{"formula": "yttrium fluoride", "sg": "#165", "case": "(0001) surface plane, 10.4-Å-thick slab", "xc": "HISS+SOC", "computed smallest direct gap [eV]": 10.31}
{"formula": "eta-AuSn4", "sg": "Ccce", "case": "(100) surface, 6.6 Å film", "xc": "r²SCAN", "mean distance to the nearest neighbour [Å]": 2.701, "distance between the film's outermost nuclei [Å]": 4.529, "shortest distance between two atoms [Å]": 2.690}
{"formula": "URh2Ge2", "sg": "#129", "case": "(100) surface plane, 8.3-Å-thick slab", "xc": "r²SCAN", "remark": "not the ground state", "net moment [μB per atom]": 0.4}
{"formula": "Mn3Al10", "sg": "P63/mmc", "case": "Re substituting for Mn, 1 in 6", "xc": "TM", "density of states within about 0.4 eV of the Fermi level [states/eV per atom]": 0.440, "spin polarisation near the Fermi level [%]": 3.69, "net spin moment of the cell [μB]": 7.099, "largest spin moment on one atom [μB]": 1.700}
{"formula": "Au8Ag", "sg": "#139", "case": "(110) surface plane, 12.2-Å-thick slab", "xc": "r²SCAN+SOC", "work function [eV]": 5.1}
{"formula": "Ti7Sn4", "sg": "#166", "case": "(10-11) surface plane, 14.3-Å-thick slab", "xc": "GGA-PBEsol", "work function [eV]": 3.8}
{"formula": "bcc gold", "case": "Co(Au) center, doped with 1.85% cobalt", "xc": "r²SCAN", "remark": "doubtful", "density of states within about 0.4 eV of the Fermi level [states/eV per atom]": 0.299, "spin polarisation near the Fermi level [%]": -0.91}
{"formula": "La4YGa5", "sg": "#123", "case": "(101) surface plane, 10.8-Å-thick slab", "xc": "r²SCAN", "mean distance to the nearest neighbour [Å]": 2.939, "distance between the film's outermost nuclei [Å]": 11.00, "shortest distance between two atoms [Å]": 2.569}
{"formula": "Zr2CoNi3Ge3", "sg": "Amm2", "xc": "PET-OMat-S (machine-learned potential)", "energy of formation [eV per atom]": -0.6}
{"formula": "CoPt2Cu2", "sg": "R3m", "case": "(11-20) surface, 4.0 Å film", "xc": "GGA-PBEsol", "density of states within about 0.2 eV of the Fermi level [states/eV per atom]": 1.081, "spin polarisation near the Fermi level [%]": -52.71, "largest spin moment on one atom [μB]": 2.010}
{"formula": "UMn4P2", "sg": "#136", "case": "(100) surface plane, 3.5-Å-thick slab", "xc": "GGA-PBEsol", "remark": "doubtful", "net moment [μB per atom]": 0.7}
{"formula": "Mo4S7Te", "sg": "P3m1", "case": "neutral Mo vacancy (site 4 of 4), 36-atom cell", "xc": "r²SCAN+D3(BJ)", "remark": "doubtful", "net spin moment of the cell [μB]": 0.320, "largest spin moment on one atom [μB]": 0.085}
{"formula": "BaNb2O6", "sg": "Pbam", "xc": "TPSSh", "computed widest gap near the Fermi level [eV]": 3.618, "computed gap between filled and empty levels [eV]": 3.618, "experiment": "BaNb2O6 (C2221): band gap = 3.77 eV (powder, diffuse reflectance)"}
{"formula": "Ta2NbRu2Cu", "sg": "#99", "xc": "GGA-PBEsol", "volume [Å³ per atom]": 15}
{"formula": "MgScPtAu", "sg": "#216", "case": "Ag(Au) center, 1 out of 16", "xc": "r²SCAN", "density of states within about 0.4 eV of the Fermi level [states/eV per atom]": 0.475}
{"formula": "BaRh3Ge2", "sg": "#191", "xc": "HSE", "volume [Å³ per atom]": 18}